Q: What does r²SCAN give for LaCd2Zn2 (I4/mmm)?
A: The formation energy is -0.35 eV atom⁻¹.

Q: What does DFT-LDA give for BaHgAs (P-6m2)?
A: The formation energy is -0.71 eV atom⁻¹.

Task: estimate the isotropic Eliashberg theory in PBEsol result for MoB (I41/amd).
Answer: superconducting transition temperature from isotropic Eliashberg theory 0.5 K

Task: estimate the r²SCAN result for NiAs-type PtSb (P6_3/mmc).
Answer: intrinsic resistivity at 300 K 18.3 uOhm cm

Task: estimate the GGA-PBEsol result for In4HgNi (Cmmm).
Answer: formation energy -0.05 eV atom⁻¹

Q: What does isotropic Eliashberg theory in PBEsol give for ScZrN2 (R-3m)?
A: The superconducting transition temperature from isotropic Eliashberg theory is 2.0 K.

Task: estimate the HSE result for LiCu5Br6 (P3m1).
Answer: calculated Eg 2.72 eV

Task: estimate the r²SCAN result for BaCa2PtAu3 (Imm2).
Answer: net magnetization 0.00 μB/atom

Q: What does GGA-PBEsol give for Ir2Rh3Sr2B4 (Fmmm)?
A: The net magnetization is 0.00 μB/atom.

Q: What does r²SCAN give for Sn6YLa (Fm-3m)?
A: The mass density is 7.28 g/cc, the energy relative to the most stable decomposition products is 46 meV/atom, the cohesive energy of the solid is 3.93 eV atom⁻¹ and the N(EF) is 0.68 per eV per atom.

Task: estimate the r2SCAN+rVV10 result for PbSb2S4 (R-3m).
Answer: CBM effective mass 0.27 m0

Q: What does r²SCAN give for HgCs2F4 (I4/mmm)?
A: The mass density is 5.75 g/cc, the energy relative to the most stable decomposition products is -8 meV/atom and the cohesive energy of the solid is 3.17 eV atom⁻¹.

Q: What does HSE give for Cu2LuSe2I (R-3m)?
A: The formation energy is -0.96 eV atom⁻¹.

Task: estimate the r²SCAN result for Pd2PaSrP2 (P-3m1).
Answer: formation energy -1.15 eV atom⁻¹

Task: estimate the r²SCAN result for Hg2SrF4 (R-3m).
Answer: maximum zone-center phonon frequency without the nonanalytic correction 352 cm^-1, frequency of the most intense Raman mode in the 120–400 cm⁻¹ range 175 cm^-1, differential Raman cross-section per unit volume of the most intense peak between 120 and 400 cm⁻¹ 110.0 10⁻⁹ per cm and steradian, total Raman scattering efficiency in the 120–400 cm⁻¹ range (excluding LO modes) 268.1 10⁻⁹ per cm and steradian and area of the most intense Raman band in the 120–400 cm⁻¹ range as a percentage of the full-spectrum area 41 %

Q: What does r²SCAN give for PtSn4-type Sn4Ir?
A: The average volume per atom is 23.2 Å^3/atom.
In the lab, Sn4Ir (I41/acd) shows a volume of 22.66 Å³/atom (diffraction).

Q: What does r²SCAN give for Ti2CO (P63/mmc)?
A: The mass density is 5.11 g/cc, the energy relative to the most stable decomposition products is 17 meV/atom, the cohesive energy of the solid is 6.90 eV atom⁻¹ and the N(EF) is 0.33 per eV per atom.

Task: estimate the HSE result for Ca3Ge3Te2S4 (P-3m1).
Answer: calculated Eg 1.25 eV

Q: What does r²SCAN give for SnCsBr2F (Cmcm)?
A: The formation energy is -1.71 eV atom⁻¹.

Task: estimate the GGA-PBEsol result for Zn2Pt2Ca (I4/mmm).
Answer: average volume per atom 18.2 Å^3/atom

Task: estimate the optB88-vdW result for γ′-gallium monoselenide.
Answer: mass density 4.83 g/cc
Experimentally, GaSe (phase not stated) has a density of 5.03 g/cm³ (298 K).

Task: estimate the HSE result for Ga2CuLiTe4 (I-4).
Answer: calculated Eg (direct) 1.81 eV and mass density 5.22 g/cc

Task: estimate the BEEF-vdW result for ordered Hf0.5Ti0.5Ru (P4/mmm) (compare: mixture).
Answer: BEEF-vdW formation energy -0.757 eV atom⁻¹, standard deviation σ_BEEF of the formation energy E_f 0.054 eV atom⁻¹, uncertainty in the energy above the competing-phase mixture 6 meV/atom and proportion of ensemble members predicting it to be more stable than the competing-phase mixture 0.0 %

Q: What does r²SCAN give for Al2CoLi (Fm-3m)?
A: The average volume per atom is 12.3 Å^3/atom.